First-principles data

With DFT (r2SCAN), we obtain for monoclinic WMo8Pt3 [P2/m, #10] a DOS near EF (about ±0.4 eV) of 0.798 states/eV per atom.

Calculations on hexagonal Zr6CuGe2 [P-62m, #189] with DFT (r2SCAN) yield a mass density of 6.982 g/cc, an average nearest-neighbor distance of 2.788 Å, a lattice constant a of 7.530 Å, a unit cell dimension c of 3.662 Å and a mean Ge–neighbor distance (9 nearest neighbors) of 2.899 Å.

With DFT (PBEsol), we obtain for rhombohedral LaBiPbSnO6 [R3, #146] an elastic stiffness c44 of 29.96 GPa, a highest zone-center phonon frequency of the computed cell of 558.5 cm⁻¹, a ν_VRH of 0.348, a polycrystalline P-wave velocity of 3.779 km/s, a speed of sound (shear waves, polycrystal) of 1.822 km/s and a Debye temperature from elastic constants of 244.3 K.

With optB88-vdW, we obtain for a (100) slab of tetragonal AgPbSeF [P4/nmm, #129] (12.3-Å-thick slab) a calculated VBM–CBM gap of 1.41 eV.

With HSEsol, we obtain for a titanium atom occupying a hafnium lattice site (site 3 of 4) in tetragonal Hf7C2N5 [I4/mmm, #139] (x_Ti = 14.3%) a DOS near EF (about ±0.4 eV) of 0.221 states/eV per atom.

Calculations on monoclinic Ag2Al [P2/m, #10] with DFT (PBEsol) yield a DOS near EF (about ±0.4 eV) of 0.268 states/eV per atom.

With PBEsol+D3, we obtain for rhombohedral CsRb2Ag3Bi2 [R-3m, #166] a me* of 0.22 m₀.

With DFT (LDA), we obtain for rhombohedral Mn2AuN [R-3m, #166] (remark: doubtful: it includes the strain energy of another functional's geometry) an E_f of -0.29 eV atom⁻¹.

Calculations on monoclinic Nb12Al13Co [P2/m, #10] (long dopant–dopant distance) with r2SCAN+SOC yield a DOS near EF (about ±0.4 eV) of 0.542 states/eV per atom.

With DFT (r2SCAN), we obtain for a neutral vacancy on the gallium sublattice (site 5 of 6) in monoclinic InGa6As7 [Cm, #8] (42 atoms per supercell, pure elements as reference) (remark: doubtful) an E_form of 3.70 eV.

With optPBE-vdW, we obtain for HfTaS2Se2 [P-3m1] a DOS near EF (about ±0.4 eV) of 0.342 states/eV per atom.

With SCAN+rVV10, we obtain for a calcium atom occupying a magnesium lattice site (next to 2 Ir, 5 La, 4 Mg and 1 Rh) in orthorhombic Mg4La2IrRh [Amm2, #38] (on 1 of 12 sublattice sites) (remark: doubtful: it includes the strain energy of another functional's geometry) a substitutional energy of 0.57 eV.

With HSE12, we obtain for a (101) slab of MoSi2-type OsAl2 (8.9-Å-thick slab) (remark: doubtful) a vacuum work function of 4.38 eV.

With DFT (r2SCAN), we obtain for a (311) slab of cubic ScRh3 [Pm-3m, #221] (5.8-Å-thick slab) an average nearest-neighbor distance of 2.631 Å, a film thickness (nucleus to nucleus) of 4.452 Å and a shortest interatomic distance of 2.580 Å.

Calculations on a bismuth atom occupying a tin lattice site (6-fold site) in monoclinic CuMn2Sn2 [P2/c, #13] (on 1 of 12 sublattice sites) with PET-OMat-S (machine-learned potential) yield a substitutional energy of 0.79 eV.

Calculations on tetragonal barium titanium sulfide [P4mm, #99] with HSEsol yield a calculated VBM–CBM gap of 0.33 eV. Experiment gives BaTiS3 (quasi-1D hexagonal, P63cm) a band gap of 0.35 eV (polarised infrared transmission).

Calculations on orthorhombic Ca3PClIBr [Pmmm, #47] with DFT (PBEsol) yield a directionally averaged hole effective mass (harmonic mean) of 0.343 m₀, an arithmetic mean of the Voigt and Reuss shear moduli of 24.53 GPa, a Hill-averaged Young's modulus of 60.73 GPa, a highest zone-center phonon frequency of the computed cell of 265.3 cm⁻¹, a ν_VRH of 0.238 and a polycrystalline P-wave velocity of 4.687 km/s.

With DFT (PBEsol), we obtain for a calcium atom occupying an yttrium lattice site (8-fold site) in hexagonal Y5Ge3 [P6_3/mcm, #193] (on 1 of 20 sublattice sites) a DOS near EF (about ±0.4 eV) of 0.610 states/eV per atom.

Calculations on tetragonal TaW2Mo4 [I4mm, #107] with DFT (r2SCAN) yield a lattice constant a of 3.171 Å, a unit cell dimension c of 22.28 Å, a mass density of 13.82 g/cc, an average nearest-neighbor distance of 2.728 Å and a shortest interatomic distance of 2.719 Å.

With DFT (PBEsol), we obtain for the (110) surface of Rb2NaRuF6 [Fm-3m] (6.0 Å film) an ionization energy of 3.73 eV.

With optB88-vdW, we obtain for the (010) surface of Rb2CuTaSe4 [Fddd] (17.3 Å film) an E_vac − E_CBM of 3.20 eV.

With DFT (PBEsol), we obtain for a (110) slab of tetragonal MnPd4Cu4 [I4/mmm, #139] (11.1-Å-thick slab) a net magnetization of 0.48 Bohr magnetons per atom.

With GAM, we obtain for a neutral native copper interstitial in monoclinic CuZnP2O7 [C2, #5] (33-atom simulation cell) a calculated maximum gap around the Fermi energy of 2.366 eV and a calculated ε(lowest unoccupied) − ε(highest occupied) of 0.000 eV.

Calculations on a germanium atom occupying an antimony lattice site (3-fold site) in stibnite (antimony trisulfide) (on 1 of 16 sublattice sites) with DFT (r2SCAN) (remark: doubtful: it includes the strain energy of another functional's geometry) yield a substitutional energy of 0.78 eV.